formula  space group  measured  functional  remark  formation energy [eV/atom]
Bi2Mo3O12  P21/c  -  vdW-DF2  it relaxed far from the starting structure  -2.1
I5Nb  P-1  I5Nb (phase not stated): formation enthalpy = -270.7 kJ/mol (298 K)  PBEsol  -  -0.4
K3YF6  P21/c  -  r²SCANh  -  -3.6
AlBr3  P21/c  formation enthalpy = -527.2 kJ/mol, or -1.366 eV/atom (monoclinic, 298 K)  r²SCAN-L  -  -1.2
tetragonal CsPb2Br5  I4/mcm  -  r²SCAN0  -  -1.4
c-N4Zr3  I-43d  -  PBEsol  -  -1.7
AsFe2  P4/nmm  -  HSE06  -  -0.1
NaCl-type TeYb  -  -  HSE06, corrected for spin-orbit coupling  -  -1.8
TbPO4  I41/amd  formation enthalpy = -3.401 eV/atom (powder, 298.15 K, oxide-melt solution calorimetry)  r²SCAN0  -  -3.4
β-Br8Nb3  -  -  revPBE  it relaxed far from the starting structure  -0.9
Sr2SnSe5  P21212  -  vdW-DF-cx  -  -1.2
SrGa2S4  Fddd  -  optB88-vdW  -  -1.3